First-principles data

When Al6AsP5 (#115) (+0.8% [001] uniaxial strain) is calculated with SOGGA11, the atomic volume is 20.8 Å³/atom.
When Cd2CuGaO4 (#121) is calculated with MACE-MPA-0 (machine-learned potential), the atomic volume is 14.4 Å³/atom.
When Sn2Zr (#140) is calculated with PBEsol, the atomic volume is 25.3 Å³/atom.
When LaPdSi (#187) (+1.2% [1-100] uniaxial strain) is calculated with HISS+SOC, the atomic volume is 22.5 Å³/atom.
We ran WC on CsF5Sr2 (#139) and found that its atomic volume is 19.5 Å³/atom.
When Ir3Rh (#65) is calculated with HSEsol+SOC, the atomic volume is 13.6 Å³/atom.
We ran HSE06 on SnTaV (#74) and found that its atomic volume is 17.3 Å³/atom.
When CsF6LiPt (#149) is calculated with r²SCAN+SOC, the atomic volume is 17.8 Å³/atom.
When SSe3Zn4 (#156) is calculated with r²SCAN+SOC, the atomic volume is 21.9 Å³/atom.
We ran HSE06 on AuGe2PdSr (#22) and found that its atomic volume is 20.6 Å³/atom.
We ran r2SCAN on AsCuZn (#186) (+2.4% (11-20) biaxial strain) and found that its atomic volume is 18.2 Å³/atom.
When Ni2Cu2Al (I4/mmm) (-2% biaxial strain in the (001) plane) is calculated with PET-OMat-S (machine-learned potential), the atomic volume is 11.7 Å³/atom.
We ran PET-MAD-S 1.6 (machine-learned potential) on K2GeAs2 (Ibam) and found that its atomic volume is 31.0 Å³/atom. When K2GeAs2 (Ibam) is measured, the volume is 30.58 Å³/atom (diffraction).
When AlGa2Sb3 (#119) (+1.2% [100] uniaxial strain) is calculated with r2SCAN, the atomic volume is 29.3 Å³/atom.
When O2TeY2 (#139) is calculated with r2SCAN, the atomic volume is 19.2 Å³/atom.
We ran r2SCAN on NbZn6Sn (P4/mmm) and found that its atomic volume is 16.3 Å³/atom.
We ran r2SCAN on AgAlTe2 (I-42d) (+0.8% uniaxial strain along [110]) and found that its atomic volume is 30.8 Å³/atom. When unstrained AgAlTe2 (I-42d) is measured, the volume is 29.31 Å³/atom (diffraction).
When Co4Ge4Zr3 (#71) (-0.8% (001) biaxial strain) is calculated with r²SCAN+rVV10, the atomic volume is 14.5 Å³/atom.
We ran PBEsol on AgAuBaSr (#216) and found that its atomic volume is 29.2 Å³/atom.
When MoSi2-type Ti2Pd (I4/mmm) is calculated with r2SCAN, the atomic volume is 15.9 Å³/atom. In the lab, Ti2Pd (I4/mmm) shows a volume of 16.00 Å³/atom (diffraction).
When Ba2O6PbSn (#12) is calculated with MACE-MPA-0 (machine-learned potential), the atomic volume is 15.5 Å³/atom.
We ran HSEsol on RhV8 (#139) and found that its atomic volume is 12.6 Å³/atom.
When AuIr2 (#139) is calculated with PBEsol, the atomic volume is 15.1 Å³/atom.
We ran PET-OMat-S (machine-learned potential) on Mo3Ru (#10) and found that its atomic volume is 15.3 Å³/atom.
When Al3In3SbAs5 (Cm) is calculated with PBEsol, the atomic volume is 26.9 Å³/atom.
We ran PBEsol on InAl6N7 (R3m) (+0.5% uniaxial strain along [0001]) and found that its atomic volume is 11.2 Å³/atom.
We ran PBEsol on Cr2MnMo3V6 (#65) and found that its atomic volume is 12.9 Å³/atom.
We ran SCAN+rVV10 on AlB2N3 (#8) (-3% [100] uniaxial strain) and found that its atomic volume is 8.3 Å³/atom.
We ran AM05 on HfSn2 (Cmcm) (-2.25% biaxial strain in the (001) plane) and found that its atomic volume is 21.6 Å³/atom.
We ran HSE06 on SbScSe (#129) (+3% [001] uniaxial strain) and found that its atomic volume is 24.5 Å³/atom.
We ran AM05 on CuPd2Zr (#139) and found that its atomic volume is 15.1 Å³/atom.
We ran PBEsol on CaH4Mg3P4 (#3) and found that its atomic volume is 17.1 Å³/atom.